Computed values

Q: What does r2SCAN+U+rVV10 give for PbTi₃(P₂O₇)₄ in R3, no. 146?
A: The atomic volume is 12.8 Å³ per atom.

Q: What does r2SCAN0 give for Er₆AuAl₅O₁₈ in P2₁, no. 4?
A: The atomic volume is 10.3 Å³ per atom.

Task: estimate the r2SCAN+rVV10 result for gallium(III) oxide (Ga₂O₃) in P3̄m1, no. 164.
Answer: atomic volume 10.8 Å³ per atom
When Ga2O3 (C2/m) is measured, the volume is 10.44 Å³/atom (273 K, diffraction).

Task: estimate the DFT (r2SCAN) result for Fe₄Pd₇Ga in Pmmm, no. 47.
Answer: atomic volume 14.1 Å³ per atom